{"compound": "Ca2TaPt4Si3", "space_group": "P-4m2", "method": "DFT-PBEsol", "V/N [Å^3/atom]": 18}
{"compound": "Zn7CaO12", "space_group": "No. 204", "system": "+3% equibiaxial strain in (001), other strain components zero", "method": "DFT-r2SCAN", "calculated electronic band gap [eV]": 0.0}
{"compound": "HgNb3Ta2", "space_group": "No. 65", "method": "r2SCAN+rVV10", "E_f [eV/atom]": 0.1}
{"compound": "CuPt-ordered GaP0.5As0.5", "system": "at 2 GPa", "method": "DFT (LDA)", "V/N [Å^3/atom]": 20}
{"compound": "SnAl2SrBa2Se9", "space_group": "No. 164", "method": "DFT-r2SCAN", "E_f [eV/atom]": -1.1}
{"compound": "Zn6MgS6Se", "space_group": "No. 160", "system": "at 1.5 GPa", "method": "DFT-PBEsol", "electron effective mass [mₑ]": 0.17}
{"compound": "rhombohedral AlBiO3", "space_group": "No. 161", "system": "+2.4% strain applied along the [11-20] axis", "method": "DFT-PBEsol", "electron effective mass [mₑ]": 0.38}
{"compound": "TaTiVGe3", "space_group": "No. 44", "method": "DFT-r2SCAN", "d_max from Ge to its first coordination shell [Å]": 2.624}
{"compound": "Tl3Sc5", "space_group": "No. 123", "method": "DFT-r2SCAN", "near-Fermi-level density of states (DOS, window half-width ≈ 0.2 eV) [states/eV per atom]": 1.152}
{"compound": "CO2", "space_group": "Pbcn", "system": "-2.25% biaxial strain in the (100) plane, other dimensions held", "method": "r2SCAN+D3(BJ)", "orientationally averaged effective hole mass (harmonic average) [mₑ]": 2.885, "strain energy per atom [meV/atom]": 1.090, "average in-plane normal stress (+ tensile, − compressive) [GPa]": -0.596}
{"compound": "Cu2LiSbSe4", "space_group": "No. 121", "method": "MACE-MPA-0 (machine-learned potential)", "E_f [eV/atom]": -0.4}
{"compound": "hexagonal zinc telluride", "space_group": "No. 186", "system": "+3% equibiaxial strain in (11-20), other strain components zero", "method": "AM05", "electron effective mass [mₑ]": 0.07, "measured": "unstrained ZnTe (F-43m): electron mass = 0.13 m_e"}